First-principles data

MACE-MPA-0+D3(BJ) (machine-learned potential) run on silver aluminium telluride [I-42d, tetragonal], -1.6% (110) biaxial strain finished: average volume per atom = 29.8 Å³ per atom; vs measured: unstrained AgAlTe2 (I-42d): volume 29.31 Å³/atom (diffraction)
PET-OMat-S (machine-learned potential) run on SrYAgS3 [Cmcm, orthorhombic] finished: average volume per atom = 23.3 Å³ per atom
PET-OMat-S (machine-learned potential) run on ordered Mg0.4Cd0.6S [R3m, rhombohedral], under an applied pressure of 1 GPa finished: average volume per atom = 24.5 Å³ per atom
DFT-PBEsol run on ordered Mg0.5Zn0.5Se [R-3m, rhombohedral] finished: average volume per atom = 19.3 Å³ per atom
PET-OMat-S (machine-learned potential) run on Sn2CGe [P63mc, hexagonal] finished: average volume per atom = 22.8 Å³ per atom
DFT-PBEsol run on ZnMoN2 [P63/mmc, hexagonal] finished: average volume per atom = 9.6 Å³ per atom
MACE-MPA-0 (machine-learned potential) run on Pb3Ga3Ge2SbO14 [P321] finished: average volume per atom = 14.4 Å³ per atom
DFT-HSE06 run on MgCu2Se2 [P-3m1, trigonal] finished: average volume per atom = 18.0 Å³ per atom
rev-vdW-DF2 run on hexagonal Pd2Ge [P-62m, hexagonal], -1% (0001) biaxial strain finished: average volume per atom = 15.1 Å³ per atom
DFT-HSE06 run on V2MoFe [Fm-3m, cubic] finished: average volume per atom = 12.7 Å³ per atom
DFT-PBEsol run on Pd9AlIn2 [Immm, orthorhombic], +1.6% (001) biaxial strain finished: average volume per atom = 15.4 Å³ per atom
DFT-r2SCAN run on CoNiGeSi [Pmc21, orthorhombic] finished: average volume per atom = 12.4 Å³ per atom
DFT (LDA) run on cubic antiperovskite Sr3GeO [Pm-3m, cubic] finished: average volume per atom = 24.2 Å³ per atom; vs measured: Sr3GeO (Pnma): volume 25.73 Å³/atom (diffraction)
PET-OMat-S (machine-learned potential) run on Ga5N4As [Imm2] finished: average volume per atom = 13.5 Å³ per atom
DFT-PBEsol run on NbRuPtCu [Pmmm, orthorhombic] finished: average volume per atom = 14.2 Å³ per atom
r²SCAN+D3(BJ) run on GeSnS3Se [Pm, monoclinic] finished: average volume per atom = 22.1 Å³ per atom